Relaxed structures from a DFT study of interstitial H in PbSe (Fm-3m)

They can include metastable forms and reference structures, such as a clean host or a free molecule. Learned potentials proposed many of the starting structures, and made any amorphous part.

A periodic cell (HPb27Se27, charge +1), relaxed in r2SCAN+rVV10 with forces of up to 0.27 eV/Å left:
55
Lattice="9.2109 0 -9.2109 0 9.2109 -9.2109 9.2109 9.2109 0" pbc="T T T"
H 13.301 12.267 -16.423
Pb 9.213 6.176 -15.366
Se 9.212 9.225 -15.373
Se 12.253 12.277 -15.335
Se 15.349 15.337 -15.333
Pb 15.353 18.394 -15.333
Se 9.204 6.124 -12.304
Pb 12.285 6.18 -12.291
Se 6.128 9.223 -12.27
Pb 9.2 9.201 -12.297
Se 12.271 9.224 -12.306
Pb 15.351 9.187 -12.254
Se 9.22 12.278 -12.316
Pb 18.403 12.279 -12.295
Se 12.273 15.334 -12.307
Pb 12.28 18.384 -12.297
Pb 6.149 6.168 -12.247
Pb 6.179 12.282 -12.223
Se 15.342 12.28 -12.242
Pb 12.307 12.28 -12.123
Pb 9.118 12.275 -9.273
Se 9.144 3.068 -9.231
Se 6.096 6.136 -9.194
Se 12.233 6.123 -9.236
Pb 15.31 6.134 -9.184
Pb 9.166 6.162 -9.228
Se 3.022 9.225 -9.234
Pb 6.095 9.215 -9.191
Se 9.17 9.219 -9.229
Pb 12.239 9.177 -9.232
Se 15.307 9.212 -9.193
Se 12.223 12.279 -9.218
Pb 15.308 12.28 -9.196
Se 9.171 15.336 -9.229
Pb 12.247 15.38 -9.225
Se 6.045 12.279 -9.142
Pb 9.046 3.069 -6.194
Se 3.068 6.129 -6.163
Se 9.21 6.123 -6.163
Pb 12.287 6.212 -6.153
Pb 3.066 9.137 -6.157
Pb 9.203 9.172 -6.161
Se 12.28 9.218 -6.163
Se 9.265 12.28 -6.171
Pb 12.291 12.281 -6.173
Se 6.129 3.07 -6.109
Pb 6.149 6.173 -6.118
Se 6.139 9.228 -6.122
Pb 6.388 12.287 -6.023
Se 3.072 3.069 -3.152
Se 6.127 6.127 -3.059
Pb 9.208 6.146 -3.08
Se 9.204 9.221 -3.093
Pb 2.922 3.068 -0.288
Pb 9.159 9.183 -0.023

A periodic cell (HPb27Se27, charge -1), relaxed in r2SCAN+rVV10 with forces of up to 0.12 eV/Å left:
55
Lattice="9.2109 0 -9.2109 0 9.2109 -9.2109 9.2109 9.2109 0" pbc="T T T"
Se 12.181 12.113 -15.452
Se 15.542 15.509 -15.543
Se 9.23 9.222 -15.347
Pb 15.266 12.402 -15.264
Pb 12.482 15.149 -15.151
H 13.819 14.017 -13.813
Pb 15.155 15.149 -12.48
Pb 12.367 12.402 -12.363
Se 9.15 6.128 -12.292
Se 6.112 9.148 -12.309
Pb 9.189 9.197 -12.286
Se 12.266 9.284 -12.269
Pb 6.154 12.227 -12.267
Se 9.252 12.276 -12.288
Pb 12.25 6.156 -12.25
Se 15.457 12.115 -12.183
Se 12.088 15.511 -12.097
Se 6.13 6.128 -9.271
Se 12.29 12.28 -9.252
Pb 6.152 3.07 -9.185
Se 9.212 3.078 -9.211
Pb 9.213 6.147 -9.21
Se 12.292 6.132 -9.155
Pb 3.069 6.152 -9.151
Se 3.077 9.224 -9.194
Pb 6.138 9.197 -9.232
Se 9.212 9.225 -9.211
Pb 12.285 9.198 -9.194
Se 15.349 9.222 -9.231
Se 6.135 12.276 -9.172
Pb 9.214 12.296 -9.207
Se 9.212 15.363 -9.212
Pb 9.21 18.413 -9.213
Pb 6.152 0.047 -6.154
Pb 6.172 6.157 -6.173
Se 6.155 9.284 -6.157
Pb 12.265 12.223 -6.153
Se 6.113 3.112 -6.118
Pb 9.185 3.071 -6.146
Se 3.116 6.081 -6.098
Se 9.271 6.13 -6.131
Pb 0.062 6.151 -6.143
Pb 3.089 9.14 -6.125
Se 12.309 9.146 -6.114
Pb 9.226 9.197 -6.137
Se 9.169 12.277 -6.133
Pb 3.057 0.051 -3.06
Pb 0.029 3.071 -3.059
Se 3.095 3.113 -3.097
Se 6.092 6.084 -3.116
Pb 9.146 6.151 -3.069
Pb 6.118 9.142 -3.093
Se 9.192 9.222 -3.074
Pb 6.144 6.152 -0.063
Pb 3.065 3.071 -0.025

A periodic cell (HPb27Se27, atomic moments summing to 0.4 μB), relaxed in r2SCAN+rVV10 with forces of up to 0.11 eV/Å left:
55
Lattice="9.2109 0 -9.2109 0 9.2109 -9.2109 9.2109 9.2109 0" pbc="T T T"
H 13.315 12.274 -16.422
Pb 9.211 6.164 -15.369
Se 9.205 9.205 -15.376
Pb 6.145 9.198 -15.326
Se 12.236 12.278 -15.329
Se 15.346 15.35 -15.33
Se 9.207 6.144 -12.305
Pb 12.285 6.167 -12.295
Se 6.13 9.204 -12.267
Pb 9.207 9.214 -12.294
Se 12.274 9.207 -12.305
Se 9.224 12.279 -12.32
Se 12.275 15.354 -12.304
Pb 12.283 18.395 -12.295
Pb 6.149 6.159 -12.245
Pb 15.359 9.196 -12.247
Pb 6.191 12.283 -12.199
Pb 12.327 12.285 -12.161
Se 15.345 12.28 -12.239
Pb 9.106 12.275 -9.285
Se 9.137 3.067 -9.231
Se 12.229 6.133 -9.236
Pb 15.307 6.123 -9.186
Se 6.093 6.15 -9.19
Pb 9.16 6.155 -9.231
Se 3.018 9.208 -9.236
Pb 6.097 9.226 -9.184
Se 9.165 9.202 -9.233
Pb 12.238 9.191 -9.229
Se 15.302 9.198 -9.191
Pb 18.371 9.19 -9.233
Se 6.054 12.279 -9.152
Se 12.211 12.276 -9.224
Pb 15.294 12.282 -9.184
Se 9.167 15.353 -9.231
Pb 12.241 15.364 -9.23
Pb 9.072 3.066 -6.206
Se 3.065 6.142 -6.164
Se 9.204 6.14 -6.164
Pb 12.278 6.199 -6.153
Pb 3.067 9.148 -6.155
Pb 9.208 9.184 -6.16
Se 12.277 9.204 -6.163
Se 9.261 12.28 -6.179
Pb 12.297 12.281 -6.183
Se 6.126 3.073 -6.102
Pb 6.145 6.161 -6.116
Se 6.134 9.216 -6.12
Pb 6.386 12.285 -6.006
Se 3.081 3.067 -3.151
Se 6.133 6.147 -3.057
Pb 9.209 6.134 -3.083
Se 9.206 9.202 -3.096
Pb 9.205 12.28 -3.09
Pb 2.911 3.065 -0.275

A periodic cell (HPb27Se27, charge +1), relaxed in r2SCAN+rVV10 with forces of up to 0.16 eV/Å left:
55
Lattice="9.2109 0 -9.2109 0 9.2109 -9.2109 9.2109 9.2109 0" pbc="T T T"
Pb 12.209 9.245 -15.371
Pb 9.276 12.304 -15.36
Se 12.294 12.308 -15.364
Pb 15.337 12.365 -15.373
Se 15.36 15.354 -15.355
Pb 15.334 18.18 -15.373
Se 9.198 9.248 -15.349
Pb 9.225 3.102 -12.273
Se 9.225 6.169 -12.279
Pb 12.265 6.164 -12.303
Se 6.153 9.248 -12.305
Pb 9.228 9.241 -12.271
Se 12.298 9.234 -12.3
Se 9.22 12.31 -12.284
Pb 12.264 12.305 -12.293
Se 15.365 12.316 -12.296
Se 12.305 15.377 -12.298
Pb 6.138 6.175 -12.234
Pb 15.355 9.254 -12.233
Pb 6.138 12.303 -12.224
Pb 12.244 3.093 -9.255
Pb 6.126 9.246 -9.289
Pb 15.333 12.293 -9.304
Pb 9.212 0.028 -9.228
Se 9.206 3.097 -9.203
Se 6.139 6.169 -9.181
Pb 9.194 6.165 -9.236
Se 12.285 6.163 -9.218
Se 3.073 9.234 -9.22
Se 9.2 9.236 -9.202
Pb 12.248 9.233 -9.249
Se 15.345 9.24 -9.207
Se 6.137 12.309 -9.21
Pb 9.204 12.307 -9.235
Se 12.286 12.303 -9.217
Se 9.204 15.378 -9.197
Pb 12.253 15.373 -9.243
H 6.065 4.359 -6.208
Pb 0.053 6.177 -6.151
Pb 12.208 6.168 -6.17
Pb 6.134 6.567 -6.156
Se 12.295 9.237 -6.156
Pb 12.192 12.291 -6.163
Se 6.148 2.849 -6.143
Se 3.109 6.166 -6.15
Se 9.179 6.173 -6.134
Pb 9.264 9.256 -6.144
Se 6.146 9.361 -6.146
Se 9.209 12.315 -6.136
Pb 3.06 0.029 -3.073
Se 3.087 3.096 -3.085
Se 6.158 6.174 -3.112
Pb 9.214 6.171 -3.071
Se 9.219 9.241 -3.074
Pb 6.118 6.167 -0.082

A periodic cell (HPb27Se27, charge +1), relaxed in r2SCAN+rVV10 with forces of up to 0.22 eV/Å left:
55
Lattice="9.2109 0 -9.2109 0 9.2109 -9.2109 9.2109 9.2109 0" pbc="T T T"
Pb 12.268 9.217 -15.352
Pb 15.354 12.306 -15.356
Pb 12.434 15.316 -15.357
Se 15.338 15.405 -15.351
Se 9.208 9.1 -15.342
Pb 9.324 11.985 -15.326
Se 12.308 12.275 -15.339
Se 9.216 6.122 -12.3
Se 6.15 9.224 -12.287
Pb 9.2 9.196 -12.251
Se 12.289 9.205 -12.271
Pb 15.337 9.249 -12.26
Se 9.22 12.266 -12.289
Se 15.366 12.305 -12.285
Se 12.279 15.35 -12.281
Pb 9.214 3.046 -12.241
Pb 12.268 6.14 -12.232
Pb 6.121 6.162 -12.244
Pb 12.299 12.277 -12.246
Pb 9.195 15.33 -12.202
Pb 9.201 6.139 -9.296
Pb 6.136 3.092 -9.199
Se 9.206 3.055 -9.187
Se 12.261 6.137 -9.188
Se 6.127 6.156 -9.188
Se 3.056 9.203 -9.192
Pb 6.112 9.238 -9.244
Se 9.2 9.191 -9.195
Pb 12.27 9.218 -9.211
Se 15.343 9.218 -9.199
Se 6.136 12.299 -9.214
Pb 9.202 12.264 -9.237
Se 12.27 12.28 -9.192
Se 9.19 15.331 -9.201
Pb 12.266 15.35 -9.249
H 8.157 5.066 -6.403
Se 9.219 6.101 -6.15
Pb 9.152 9.335 -6.158
Pb 6.098 0.069 -6.149
Pb 3.105 3.035 -6.136
Se 6.181 3.168 -6.14
Se 2.983 6.132 -6.128
Pb 5.859 6.271 -6.12
Se 12.27 9.193 -6.127
Se 6.13 9.277 -6.137
Se 9.227 12.244 -6.139
Pb 9.169 15.297 -6.143
Se 3.078 3.074 -3.068
Pb 6.141 3.087 -3.079
Se 6.141 6.159 -3.078
Se 9.216 9.19 -3.075
Pb 12.273 9.213 -3.074
Pb 3.071 3.061 -0.023
Pb 6.121 6.156 -0.036
Pb 9.192 9.203 -0.044

A periodic cell (HPb27Se27, atomic moments summing to 0.4 μB), relaxed in r2SCAN+rVV10 with forces of up to 0.17 eV/Å left:
55
Lattice="9.2109 0 -9.2109 0 9.2109 -9.2109 9.2109 9.2109 0" pbc="T T T"
Pb 9.204 6.161 -15.328
Se 9.232 9.204 -15.29
Pb 12.28 9.215 -15.325
Se 12.283 12.284 -15.283
Pb 12.28 15.347 -15.332
Se 15.377 15.358 -15.326
Pb 12.285 6.164 -12.252
Se 6.17 9.211 -12.261
Pb 9.21 9.159 -12.254
Se 9.287 12.309 -12.299
Se 15.384 12.28 -12.275
Pb 15.347 15.358 -12.288
Pb 9.207 3.076 -12.211
Se 9.24 6.162 -12.225
Pb 3.071 9.194 -12.249
Se 12.308 9.213 -12.224
Pb 12.428 12.289 -12.195
Se 12.312 15.362 -12.224
H 8.257 12.378 -11.158
Pb 6.2 3.063 -9.215
Se 9.291 3.062 -9.171
Se 6.203 6.149 -9.187
Pb 9.243 6.139 -9.182
Se 12.344 6.143 -9.154
Pb 3.103 6.151 -9.181
Pb 0.034 9.183 -9.172
Se 3.13 9.205 -9.154
Pb 6.171 9.216 -9.211
Se 9.275 9.208 -9.153
Pb 12.326 9.187 -9.178
Se 15.414 9.2 -9.19
Se 6.237 12.279 -9.216
Se 12.375 12.278 -9.162
Pb 6.177 15.329 -9.222
Se 9.277 15.346 -9.154
Pb 3.168 12.277 -9.12
Pb 9.377 12.267 -8.885
Pb 9.164 3.066 -6.25
Pb 6.129 6.154 -6.154
Pb 15.341 9.191 -6.155
Pb 6.094 12.277 -6.182
Pb 3.082 3.069 -6.1
Se 6.153 3.071 -6.141
Se 3.095 6.147 -6.082
Se 9.238 6.141 -6.082
Se 6.165 9.204 -6.115
Pb 9.205 9.179 -6.105
Se 12.303 9.207 -6.082
Se 9.213 12.277 -6.021
Pb 5.944 3.065 -3.159
Se 6.171 6.141 -3.05
Pb 9.216 6.208 -3.054
Pb 6.131 9.194 -3.074
Se 3.06 3.075 -3.007
Se 9.238 9.214 -3.01

A periodic cell (HPb27Se27, charge -1), relaxed in r2SCAN+rVV10 with forces of up to 0.15 eV/Å left:
55
Lattice="9.2109 0 -9.2109 0 9.2109 -9.2109 9.2109 9.2109 0" pbc="T T T"
Pb 12.281 12.312 -18.354
Se 9.226 9.225 -15.353
Se 15.323 15.351 -15.367
Pb 15.365 18.41 -15.364
Pb 9.244 12.295 -15.334
Se 12.287 12.25 -15.31
Pb 12.308 15.353 -15.253
Pb 6.237 6.146 -12.296
Se 9.281 6.144 -12.289
Se 6.197 9.248 -12.313
Pb 9.266 9.189 -12.275
Se 15.405 12.243 -12.317
Pb 6.222 12.313 -12.297
Se 9.267 12.25 -12.29
Pb 9.33 15.354 -12.272
Pb 3.128 9.208 -12.239
Se 12.345 9.223 -12.233
Pb 12.355 12.295 -12.222
Se 12.367 15.349 -12.215
H 13.944 6.211 -10.642
Se 6.043 6.15 -9.322
Se 9.211 15.351 -9.256
Se 9.184 3.036 -9.215
Pb 6.146 3.082 -9.222
Pb 9.146 6.142 -9.177
Se 3.054 9.249 -9.17
Pb 6.132 9.22 -9.236
Se 9.188 9.246 -9.21
Pb 12.269 9.187 -9.162
Se 15.337 9.232 -9.24
Se 12.261 12.245 -9.172
Se 6.117 12.284 -9.25
Pb 9.228 12.301 -9.197
Pb 6.192 15.369 -9.176
Pb 9.217 18.412 -9.213
Pb 3.071 6.146 -9.131
Se 12.003 6.138 -8.974
Se 6.151 3.034 -6.183
Pb 6.191 6.142 -6.22
Se 9.211 6.139 -6.159
Se 6.156 9.245 -6.178
Pb 3.108 3.099 -6.081
Pb 0.066 6.142 -6.091
Se 3.078 6.144 -6.087
Pb 3.092 9.188 -6.098
Pb 9.231 9.199 -6.139
Se 12.291 9.245 -6.098
Pb 6.17 12.3 -6.139
Se 9.222 12.266 -6.145
Se 6.401 6.137 -3.365
Pb 6.208 9.185 -3.101
Se 9.268 9.245 -3.076
Pb 0.073 3.1 -3.05
Se 3.132 3.057 -3.024
Pb 3.276 6.152 -2.878

A periodic cell (HPb27Se27, charge -1), relaxed in r2SCAN+rVV10:
55
Lattice="9.2109 0 -9.2109 0 9.2109 -9.2109 9.2109 9.2109 0" pbc="T T T"
Se 12.288 12.284 -15.396
Se 9.223 9.192 -15.316
Pb 9.193 12.295 -15.268
Se 15.369 15.372 -15.347
Se 6.186 9.19 -12.28
Pb 9.232 9.203 -12.268
Se 12.324 9.197 -12.306
Pb 6.242 12.293 -12.308
Pb 12.327 12.285 -12.348
Se 15.401 12.286 -12.256
Pb 9.238 15.337 -12.266
Pb 15.369 15.331 -12.298
Se 12.339 15.406 -12.32
Se 9.278 6.134 -12.224
Se 9.336 12.277 -12.171
Se 12.246 6.149 -9.26
Pb 12.247 9.207 -9.258
Se 12.207 12.286 -9.299
Pb 12.233 15.336 -9.272
Pb 9.17 0.045 -9.193
Pb 9.158 6.134 -9.189
Se 6.11 6.179 -9.203
Se 3.059 9.189 -9.233
Pb 6.111 9.239 -9.229
Se 9.2 9.201 -9.179
Se 15.338 9.188 -9.202
Se 6.112 12.284 -9.217
Pb 9.159 12.284 -9.178
Pb 15.262 12.29 -9.218
Se 9.186 15.405 -9.165
Se 8.962 3.122 -8.927
Pb 6.127 6.133 -6.165
Pb 12.264 6.118 -6.2
Se 3.089 6.18 -6.185
Pb 3.06 9.241 -6.181
Se 12.3 9.189 -6.168
Pb 15.344 9.228 -6.155
Pb 6.122 12.287 -6.173
Pb 12.281 12.291 -6.242
Se 6.16 3.081 -6.137
Se 9.226 6.184 -6.086
Se 6.157 9.21 -6.136
Pb 9.206 9.236 -6.135
Se 9.247 12.287 -6.099
Pb 9.203 15.332 -6.133
Se 3.378 3.119 -3.339
Pb 3.094 0.051 -3.122
Pb 3.103 6.131 -3.138
Se 6.204 6.181 -3.066
Pb 6.152 9.235 -3.083
Pb 0.064 3.024 -3.01
Se 9.247 9.181 -3.046
H 1.51 2.65 -1.589
Pb 2.927 3.023 -0.154
Pb 6.094 6.116 -0.027

A periodic cell (HPb27Se27, charge +1), relaxed in r2SCAN+rVV10 with forces of up to 0.18 eV/Å left:
55
Lattice="9.2109 0 -9.2109 0 9.2109 -9.2109 9.2109 9.2109 0" pbc="T T T"
Pb 12.175 9.241 -15.405
Se 9.229 9.225 -15.302
Se 12.349 12.323 -15.311
Se 15.438 15.158 -15.28
H 15.697 16.616 -14.986
Pb 12.233 6.16 -12.31
Se 6.201 9.226 -12.277
Pb 9.166 9.222 -12.328
Pb 15.308 9.213 -12.289
Pb 12.227 12.299 -12.323
Se 15.413 12.306 -12.255
Pb 18.396 12.298 -12.309
Se 9.267 6.174 -12.234
Se 12.35 9.245 -12.249
Se 9.265 12.316 -12.236
Pb 15.304 15.319 -12.205
Se 12.343 15.384 -12.245
Pb 12.227 3.097 -9.273
Pb 9.192 6.165 -9.265
Pb 6.095 9.243 -9.33
Pb 12.214 9.241 -9.284
Pb 9.179 12.303 -9.266
Pb 15.308 12.313 -9.307
Pb 12.222 15.383 -9.28
Se 9.257 3.11 -9.154
Se 6.196 6.183 -9.168
Se 12.339 6.183 -9.165
Se 9.253 9.248 -9.152
Se 3.129 9.254 -9.163
Se 15.404 9.264 -9.15
Se 6.192 12.326 -9.156
Se 12.336 12.327 -9.167
Se 9.261 15.388 -9.158
Pb 6.058 0.393 -6.236
Pb 9.229 3.084 -6.183
Pb 0.084 6.114 -6.194
Pb 6.091 6.199 -6.204
Pb 12.198 6.167 -6.189
Pb 9.212 9.219 -6.188
Pb 6.101 12.042 -6.186
Pb 12.192 12.312 -6.192
Se 6.2 3.206 -6.097
Se 3.128 6.181 -6.098
Se 9.254 6.166 -6.09
Se 6.2 9.205 -6.096
Se 12.357 9.259 -6.101
Se 9.249 12.307 -6.09
Pb 6.1 3.082 -3.06
Pb 9.181 6.155 -3.106
Pb 12.232 9.233 -3.111
Se 3.136 3.107 -3.035
Se 6.201 6.165 -3.042
Se 9.27 9.245 -3.023
Pb 6.102 6.171 -0.095
Pb 9.182 9.238 -0.054

A periodic cell (HPb27Se27, charge +1), relaxed in r2SCAN+rVV10:
55
Lattice="9.2109 0 -9.2109 0 9.2109 -9.2109 9.2109 9.2109 0" pbc="T T T"
H 11.221 13.411 -15.628
Se 9.185 9.152 -15.405
Se 12.266 12.365 -15.427
Se 15.362 15.383 -15.396
Pb 6.219 9.209 -15.307
Se 9.207 6.125 -12.342
Se 6.114 9.23 -12.332
Se 12.259 9.252 -12.337
Se 9.175 12.265 -12.333
Se 15.314 12.299 -12.335
Se 12.27 15.395 -12.341
Pb 9.247 3.077 -12.218
Pb 6.232 6.171 -12.219
Pb 12.358 6.202 -12.203
Pb 9.273 9.2 -12.213
Pb 15.42 9.244 -12.24
Pb 3.136 9.258 -12.203
Pb 6.19 12.308 -12.197
Pb 12.327 12.339 -12.206
Pb 9.286 15.357 -12.249
Se 15.309 9.233 -9.254
Se 9.188 15.339 -9.262
Pb 6.194 3.096 -9.227
Se 9.169 3.064 -9.245
Pb 9.283 6.144 -9.158
Pb 3.141 6.201 -9.195
Se 6.108 6.154 -9.248
Se 12.252 6.174 -9.231
Pb 0.058 9.207 -9.2
Pb 6.204 9.234 -9.168
Se 9.179 9.212 -9.248
Se 3.035 9.26 -9.247
Pb 12.34 9.264 -9.216
Se 6.089 12.297 -9.244
Pb 9.261 12.288 -9.204
Se 12.238 12.323 -9.246
Pb 6.224 15.386 -9.192
Se 6.051 3.087 -6.186
Se 9.239 6.054 -6.187
Se 3.073 6.237 -6.188
Se 6.106 9.235 -6.185
Se 12.251 9.375 -6.19
Se 9.178 12.229 -6.187
Pb 8.969 2.935 -6.07
Pb 3.098 3.158 -6.09
Pb 0.066 6.13 -6.098
Pb 6.261 6.187 -6.101
Pb 12.46 6.475 -6.073
Pb 3.113 9.128 -6.101
Pb 9.245 9.16 -6.105
Pb 6.31 12.325 -6.114
Se 3.042 3.109 -3.125
Se 6.122 6.157 -3.12
Se 9.193 9.204 -3.131
Pb 3.122 3.117 -0.056

A periodic cell (HPb27Se27, atomic moments summing to 0.4 μB), relaxed in r2SCAN+rVV10 with forces of up to 0.19 eV/Å left:
55
Lattice="9.2109 0 -9.2109 0 9.2109 -9.2109 9.2109 9.2109 0" pbc="T T T"
Se 9.182 9.231 -15.383
Se 12.274 12.302 -15.375
Pb 15.337 12.294 -15.349
Se 15.341 15.365 -15.339
H 13.393 9.142 -13.291
Pb 9.086 9.227 -12.364
Pb 6.178 6.162 -12.262
Se 9.238 6.156 -12.314
Se 12.248 9.21 -12.262
Se 9.246 12.306 -12.309
Se 15.384 12.31 -12.261
Pb 12.303 12.355 -12.317
Pb 9.242 15.348 -12.306
Se 12.312 15.357 -12.311
Se 6.155 9.241 -12.243
Se 3.111 9.23 -9.277
Se 9.254 9.232 -9.257
Pb 6.165 3.113 -9.195
Se 9.249 3.1 -9.235
Pb 3.102 6.14 -9.229
Se 6.166 6.162 -9.201
Pb 9.24 6.167 -9.23
Se 12.309 6.153 -9.238
Se 15.377 9.234 -9.162
Se 6.173 12.314 -9.195
Pb 9.226 12.296 -9.245
Se 12.315 12.306 -9.234
Pb 6.176 15.363 -9.186
Se 9.236 15.366 -9.243
Pb 6.216 9.241 -9.146
Pb 12.347 9.229 -9.107
Pb 2.959 9.233 -6.391
Pb 9.182 3.108 -6.186
Se 3.057 6.16 -6.165
Se 9.203 6.156 -6.17
Pb 12.276 6.15 -6.168
Pb 9.147 9.233 -6.229
Se 12.256 9.228 -6.155
Se 9.212 12.308 -6.166
Pb 12.265 12.31 -6.181
Pb 9.197 15.354 -6.171
Pb 6.115 0.029 -6.114
Se 6.135 3.104 -6.124
Pb 6.136 6.18 -6.117
Se 6.103 9.23 -6.091
Pb 3.121 0.018 -3.116
Pb 0.027 3.116 -3.108
Se 3.104 3.085 -3.092
Pb 6.168 3.116 -3.067
Pb 3.093 6.09 -3.079
Se 6.165 6.173 -3.053
Se 9.307 9.23 -3.118
Pb 6.446 9.252 -2.936
Pb 0.024 0.023 -0.029
Pb 3.092 3.108 -0.035

A periodic cell (HPb27Se27, charge -1), relaxed in r2SCAN+rVV10:
55
Lattice="9.2109 0 -9.2109 0 9.2109 -9.2109 9.2109 9.2109 0" pbc="T T T"
Pb 15.36 15.356 -18.399
Se 9.237 9.229 -15.38
Se 12.314 12.296 -15.363
Pb 12.321 15.362 -15.354
Pb 6.174 9.193 -15.343
Pb 9.241 12.292 -15.32
Se 15.382 15.339 -15.322
Se 9.415 6.343 -12.481
Se 15.249 12.1 -12.402
Se 6.182 9.135 -12.272
Pb 3.09 9.222 -12.284
Se 12.319 9.228 -12.292
Pb 9.24 9.294 -12.298
Pb 6.127 12.229 -12.305
Se 9.201 12.349 -12.262
Pb 12.258 12.295 -12.288
Se 12.361 15.359 -12.293
Pb 9.06 3.29 -12.118
Pb 6.35 5.952 -12.103
H 7.763 4.731 -10.814
Pb 9.088 5.965 -9.366
Pb 6.238 3.156 -9.288
Se 6.199 12.314 -9.253
Se 9.193 15.293 -9.28
Se 12.25 6.128 -9.231
Se 9.214 9.136 -9.244
Se 3.085 9.213 -9.223
Pb 6.161 9.247 -9.212
Pb 12.287 9.198 -9.228
Se 15.366 9.268 -9.216
Pb 9.25 12.236 -9.191
Pb 3.123 12.278 -9.22
Se 12.349 12.272 -9.216
Pb 12.257 15.354 -9.219
Pb 9.224 18.356 -9.243
Se 9.351 2.891 -9.095
Se 6.009 6.274 -9.079
Se 6.166 3.062 -6.194
Se 9.231 6.147 -6.221
Se 3.101 6.157 -6.16
Pb 9.233 9.224 -6.151
Se 12.31 9.23 -6.153
Pb 6.169 12.273 -6.174
Pb 9.246 15.369 -6.207
Pb 3.079 3.087 -6.131
Pb 6.181 6.14 -6.094
Pb 3.093 9.21 -6.141
Se 6.171 9.213 -6.143
Se 9.236 12.293 -6.115
Se 3.058 3.082 -3.077
Se 6.2 6.079 -3.053
Pb 3.154 6.154 -3.074
Pb 9.269 6.19 -3.108
Pb 6.183 9.14 -3.069
Se 9.239 9.289 -3.089

A periodic cell (HPb27Se27, charge -1), relaxed in r2SCAN+rVV10 with forces of up to 0.11 eV/Å left:
55
Lattice="9.2109 0 -9.2109 0 9.2109 -9.2109 9.2109 9.2109 0" pbc="T T T"
Se 9.169 9.227 -15.412
Se 12.245 12.257 -15.37
Pb 6.135 9.205 -15.295
Pb 15.358 12.33 -15.291
Se 15.062 15.373 -15.126
Se 9.177 6.146 -12.316
Pb 3.103 9.212 -12.269
Pb 9.24 9.21 -12.294
Se 12.283 9.234 -12.3
Se 6.138 9.254 -12.257
Se 9.213 12.256 -12.339
Pb 12.323 12.307 -12.261
Se 15.348 12.261 -12.262
Se 12.278 15.361 -12.307
Pb 6.167 6.157 -12.191
Pb 6.186 12.321 -12.229
Se 9.467 15.373 -9.523
Se 9.25 3.046 -9.262
Se 9.254 9.26 -9.268
Pb 6.218 3.087 -9.159
Se 6.22 6.145 -9.157
Pb 3.183 6.157 -9.202
Pb 9.3 6.157 -9.242
Se 12.334 6.15 -9.226
Pb 0.079 9.2 -9.241
Pb 6.213 9.212 -9.162
Pb 12.352 9.196 -9.193
Se 15.404 9.226 -9.18
Se 3.116 9.254 -9.233
Pb 3.144 12.319 -9.188
Se 6.184 12.273 -9.19
Pb 9.297 12.332 -9.229
Se 12.322 12.26 -9.235
Pb 6.327 15.348 -9.04
H 7.788 15.232 -7.596
Se 9.098 6.152 -6.271
Pb 9.222 3.09 -6.155
Se 3.048 6.147 -6.191
Pb 9.21 9.225 -6.165
Se 12.238 9.254 -6.157
Se 9.179 12.28 -6.192
Se 6.108 3.047 -6.125
Pb 3.093 3.104 -6.125
Pb 0.022 6.149 -6.134
Pb 6.13 6.158 -6.074
Pb 12.209 6.16 -6.108
Pb 3.082 9.21 -6.132
Se 6.103 9.259 -6.12
Pb 9.261 6.159 -3.164
Pb 0.037 3.101 -3.073
Se 3.072 3.066 -3.09
Se 9.213 9.255 -3.133
Pb 3.133 6.157 -3.027
Se 6.143 6.151 -3.038
Pb 6.178 9.198 -3.021

A periodic cell (HPb27Se27, charge +1), relaxed in r2SCAN+rVV10 with forces of up to 0.24 eV/Å left:
55
Lattice="9.2109 0 -9.2109 0 9.2109 -9.2109 9.2109 9.2109 0" pbc="T T T"
Pb 15.284 12.268 -15.38
Se 9.249 9.182 -15.325
Se 12.311 12.281 -15.332
Se 15.334 15.335 -15.246
H 13.343 15.086 -13.335
Se 9.314 6.122 -12.265
Pb 9.183 9.211 -12.349
Se 12.348 9.16 -12.271
Pb 12.239 12.165 -12.343
Se 9.278 12.269 -12.257
Pb 6.42 6.145 -12.189
Se 6.216 9.195 -12.221
Se 15.419 12.292 -12.225
Se 12.314 15.284 -12.25
Se 12.35 6.12 -9.277
Pb 12.247 9.199 -9.283
Pb 9.163 12.238 -9.265
Se 9.274 3.06 -9.193
Pb 9.185 6.107 -9.24
Se 3.134 9.174 -9.201
Pb 6.11 9.212 -9.238
Se 9.278 9.177 -9.191
Se 15.412 9.188 -9.156
Pb 15.32 12.239 -9.249
Se 6.197 12.281 -9.155
Se 12.343 12.269 -9.192
Pb 6.158 15.321 -9.198
Se 9.286 15.33 -9.203
Pb 3.079 6.093 -9.064
Se 6.197 6.133 -9.141
Pb 12.149 6.126 -6.422
Pb 9.144 3.02 -6.21
Pb 6.105 6.114 -6.153
Pb 3.01 9.21 -6.221
Pb 9.139 9.199 -6.21
Pb 15.297 9.177 -6.174
Pb 12.218 12.226 -6.209
Pb 9.111 15.315 -6.22
Se 6.169 3.058 -6.088
Se 3.083 6.124 -6.142
Se 9.211 6.124 -6.124
Se 6.171 9.193 -6.087
Se 12.314 9.182 -6.128
Se 9.247 12.272 -6.115
Pb 12.273 9.238 -3.159
Se 3.132 3.038 -3.057
Pb 6.112 3.03 -3.108
Pb 3.082 6.095 -3.125
Pb 9.069 6.098 -3.146
Pb 6.124 9.218 -3.11
Pb 9.173 12.215 -3.14
Se 6.178 6.134 -3.008
Se 9.295 9.172 -3.047
Pb 3.039 3.006 -0.067
Pb 9.178 9.182 -0.06
